Computed values

We ran PET-OMat-S (machine-learned potential) on Pd-site In in SrPdAgGe2 [I-4m2, no. 119] (1/5 substitution) and found that its substitution energy E_sub is 0.60 eV. We ran BEEF-vdW on the (11-20) surface of SrSiV2O8 [P-3] (7.9 Å film) and found that its work function φ is 5.95 eV. We ran HSE06 on Sb-site Te (site 3 of 3) in Ga6AlAsSb6 [Imm2, no. 44] (1/12 substitution) (remark: doubtful) and found that its substitution energy E_sub is 0.60 eV. We ran r²SCAN on La2O (110) [P4/mmm, no. 123] (film 12.8 angstroms in thickness) and found that its γ_surf is 0.69 J m⁻². We ran PBEsol on a (110) slab of ordered SrMg0.5Zn0.5 (ca. 8 Å thick) and found that its a-axis length is 5.626 Å, its b is 7.957 Å, its mean nearest-neighbour distance is 3.341 Å and its height difference Δz between the highest and lowest atoms is 5.847 Å. We ran r²SCAN on Al-site Sn in ScIn2AlN4 [P3m1, no. 156] (1/4 substitution) and found that its calculated widest band gap in the vicinity of the Fermi level is 0.955 eV and its calculated gap between the highest occupied and lowest unoccupied levels is 0.000 eV. We ran LDA on neutral antisite Si on the Mn sublattice in MnAlSi [Pnma, no. 62] (24-site supercell, all Δμ = 0 relative to the elemental phases) (remark: doubtful: it includes the strain energy of another functional's geometry) and found that its E_f is 4.28 eV. When Pt5Au [P4/mmm, no. 123] is calculated with r²SCAN, the atomic volume is 15.6 Å³/atom. When ReFeP (010) [Pnma, no. 62] (film 3.7 angstroms in thickness) is calculated with PET-OMat-S (machine-learned potential), the γ_surf is 2.23 J m⁻². When Ni-site Co in NbNiB [P-62m, no. 189] (1/9 substitution) is calculated with SevenNet-l3i5 (machine-learned potential), the substitution energy E_sub is 0.13 eV. When Ta2Ge [Pnma, no. 62] is calculated with SOGGA11, the density of states within about 0.4 eV of the Fermi energy is 0.370 states/eV per atom. When C-site Ge in Ti3AlC2 [P63/mmc, no. 194] (1/16 substitution) is calculated with mBEEF (remark: doubtful: it includes the strain energy of another functional's geometry), the substitution energy E_sub is 4.01 eV. We ran HSE06 on Ba3RuN3 (0001) [P63/m, no. 176] (film 5.5 angstroms in thickness) and found that its calculated band-gap energy is 0.00 eV. When undoped Li2HfTeO6 (R3) is measured, the band gap is 3.98 eV (powder). We ran optB88-vdW on O-site P (4-fold site) in Li2HfTeO6 [R3, no. 146] (1/24 substitution) and found that its calculated widest band gap in the vicinity of the Fermi level is 0.836 eV and its calculated gap between the highest occupied and lowest unoccupied levels is 0.836 eV. We ran PBEsol on neutral antisite Ta on the vanadium sublattice in TaVAl [Imma, no. 74] (periodic cell with 36 atoms) and found that its density of states within about 0.4 eV of the Fermi energy is 0.808 states/eV per atom. We ran r²SCAN on Sc4CN [P2/m, no. 10] and found that its a-axis length is 5.597 Å, its b is 3.251 Å and its c is 5.649 Å. We ran PBEsol on KHBr2 (11-20) [P63/mmc, no. 194] (film 10.2 angstroms in thickness) and found that its IP is 6.57 eV. When the (010) surface of Pb2FeBiO6 [C2/m] (8.5 Å film) is calculated with LDA (remark: not the ground state), the IP is 5.30 eV. We ran optB86b-vdW on Se-site P (site 1 of 5) in Ta2W3S5Se5 [Cm, no. 8] (1/15 substitution) (remark: doubtful: it includes the strain energy of another functional's geometry) and found that its substitution energy E_sub is 1.20 eV. We ran r²SCAN on Hf2ZrIrN (110) [Cmcm, no. 63] (film 9.3 angstroms in thickness) and found that its mean nearest-neighbour distance is 2.287 Å, its extent of the slab's atomic coordinates along the surface normal is 8.281 Å and its shortest interatomic contact is 2.074 Å. We ran HSE06 on the (110) surface of Fe5Co3PdNi [P4mm] (7.6 Å film) and found that its density of states within about 0.2 eV of the Fermi energy is 0.203 states/eV per atom and its largest atomic spin magnetic moment is 3.446 μ_B. When a neutral Au vacancy (12-fold site) in MgAu6 [P4/mmm] (28-atom cell) is calculated with r²SCAN, the density of states within about 0.4 eV of the Fermi energy is 0.271 states/eV per atom. When Bi substituting for Te in FrKAg2Te2 [P-3m1] (1 in 8) is calculated with BEEF-vdW (remark: doubtful: the moment doesn't fit the electron count, so bands are partly filled on this k-mesh), the net spin magnetic moment per cell is 0.556 μ_B and the largest atomic spin magnetic moment is 0.114 μ_B. We ran PBEsol on Ti5Ru4Ga (110) [P4/mmm, no. 123] (film 6.5 angstroms in thickness) and found that its density of states within about 0.2 eV of the Fermi energy is 0.930 states/eV per atom.